Calculated properties

DFT-PBEsol run on KTlO (C2/m), (010) surface, 7.2 Å film finished: ionization potential (IP) = 3.69 eV
hybrid DFT (HSE06) run on monoclinic MgGe2I6 (C2/m), two-dimensional structure, layer number N = 1 finished: ionization potential (IP) = 6.24 eV
TASK run on rhombohedral Pb4MgS2Se3 (R3m), (11-20) surface, d_slab = 4.2 Å (remark: doubtful: the cells may differ in a second way, such as a distortion that only some of them made, so their differences needn't come from the stated change) finished: ionization potential (IP) = 5.17 eV
DFT-PBEsol run on Ga3Al2P4Sb (Imm2), (100) surface, 7.9 Å film finished: ionization potential (IP) = 4.78 eV
hybrid DFT (HSE06) run on AcFBrI, Cl substituting for F in a sheet, 1 in 9 finished: ionization potential (IP) = 7.54 eV
GAM run on alpha-AlCuBr4 (P-42c), (101) surface, d_slab = 15.0 Å finished: ionization potential (IP) = 5.74 eV
DFT-PBEsol run on monoclinic GaKSe2 (C2/c), (001) surface, d_slab = 10.7 Å finished: ionization potential (IP) = 5.38 eV
hybrid DFT (HSE06) run on monoclinic TaCuSrS4 (P21/m), (100) surface, d_slab = 11.1 Å finished: ionization potential (IP) = 5.46 eV
hybrid DFT (HSE06) run on trigonal Ag2SrS2 (P-3m1), (0001) surface, d_slab = 20.7 Å finished: ionization potential (IP) = 5.11 eV
r²SCAN+D3(BJ)-ATM run on ScBr3, sheet finished: ionization potential (IP) = 7.61 eV
DFT (LDA) run on alpha-PbO2-type SnO2, (110) surface, d_slab = 3.7 Å finished: ionization potential (IP) = 7.98 eV; vs measured: SnO2 (rutile, P42/mnm): ionisation energy = 8.5 eV
DFT (r2SCAN) run on monoclinic Bi2ScS4Cl (C2/m), (010) surface, d_slab = 5.9 Å finished: ionization potential (IP) = 5.77 eV
rVV10 run on monoclinic ZrS2I2 (C2/m), two-dimensional structure, layer number N = 1 finished: ionization potential (IP) = 6.17 eV
DFT-PBEsol run on MnTiF6 (Fm-3m), (001) surface, 7.9 Å film finished: ionization potential (IP) = 6.53 eV
DFT (LDA) run on orthorhombic CdMgS2 (Pmc21), (010) surface, d_slab = 14.1 Å finished: ionization potential (IP) = 6.56 eV
DFT (r2SCAN) run on tetragonal SrB2C2 (I4/mcm), (101) surface, d_slab = 8.9 Å finished: ionization potential (IP) = 3.57 eV